Simulation summary

PBE gives ordered Hf₀.₅Zr₀.₅O₂ [Pc] a calculated energy band gap of 3.95 eV.

GW (G0W0 from PBE) gives Sc2GaAlO6 [Cm] a calculated energy band gap of 5.39 eV.

HSE06 predicts that ordered BaHf₀.₅Zr₀.₂₅Ti₀.₂₅O₃ [I4mm] has a calculated energy band gap of 4.12 eV.

WC gives GdPd₂P₂ [I4/mmm] a calculated energy band gap of 0.00 eV.

PBEsol gives K₃ClBr₂ [P-6m2] (P-6m2 site ordering, fraction of unlike pairs = 38%) a calculated energy band gap of 4.34 eV.

WC predicts that LaNi₂Ge₂ [I4/mmm] has a calculated energy band gap of 0.00 eV. In the lab, LaNi2Ge2 (I4/mmm) shows a band gap of 0 eV (a metal, no gap).

revPBE gives TaTiSi₂ [Pmmm] a calculated energy band gap of 0.00 eV.

r2SCAN gives K₂TeOF₄ [Cmcm] a calculated energy band gap of 5.44 eV.

B3LYP predicts that YCrO₃ (yttrium chromite) [R-3c] has a calculated energy band gap of 4.42 eV.

HSE06 predicts that SnMoSe2Te2 [P-6m2] has a calculated energy band gap of 0.00 eV.

HSE06 gives MgSnO₂ [P-6m2] a calculated energy band gap of 0.00 eV.

LDA predicts that rock-salt indium nitride (keeping the ScN lattice) has a calculated energy band gap of 0.91 eV. Measurements on unstrained InN (wurtzite, P63mc) find a band gap of 0.7 eV (298 K, approximate).

PBE gives CaBe₂CS [P3m1] (under biaxial strain of +3.6% in the (0001) plane, other dimensions fixed) a calculated energy band gap of 1.39 eV.

HSE06 predicts that LaYAl₂O₆ [R32] (uniaxial strain ∥ [0001]: +2.4%) has a calculated energy band gap of 6.24 eV.

PBEsol gives laurite (ruthenium disulfide) a calculated energy band gap of 0.47 eV. In experiments on it, the band gap is 1.3 eV (pyrite, indirect, approximate, optical absorption).

HSE06@PBE gives a two-dimensional (2D) nanosheet of NaBiCl₄ (sodium tetrachlorobismuthate) (biaxially strained in plane by +1%) a calculated energy band gap of 3.72 eV.